Calculated properties

- rock-salt GeSe: DFT-LDA volume 21.0 Å³/atom; vs expt.: GeSe (Pnma): volume 22.57 Å³/atom (diffraction)
- tetragonal BaAl4 (I4/mmm), at 6 GPa: optB86b-vdW density of states within about 0.2 eV of the Fermi level 0.250 states/eV per atom
- Sn3PbSeS3 (Immm): HSE06 hybrid DFT (remark: doubtful: it includes the strain energy of another functional's geometry) energy relative to the P4/mmm order -8.259 meV/atom
- Zn2NBr, sheet, +2% biaxial strain in its plane: DFT-LDA (remark: without LO-TO splitting) highest zone-center phonon frequency 645 cm-1
- tetragonal AlBN2 (P-4m2), +2% biaxial strain in the (110) plane, other dimensions held: r²SCAN+D3(BJ) calculated band gap 3.65 eV
- rhombohedral In3GaO6 (R3), +2% biaxial strain in the (0001) plane, other dimensions held: HSE06@PBE calculated smallest direct gap 2.681 eV
- monoclinic SiO2 (C2/c): DFT (PBE) lattice constant a 8.941 Å, lattice constant b 5.007 Å, lattice constant c 8.950 Å, density 2.145 g/cm³, mean distance to the nearest neighbour 1.621 Å, β of the conventional cell 111.8 °; vs expt.: SiO2 (amorphous, fused quartz glass): density 2.2 g/cm³ (293 K)
- monoclinic RuPt2Te6 (C2/m): DFT (PBE) mean distance from the Ru site to its 6 nearest neighbours 2.661 Å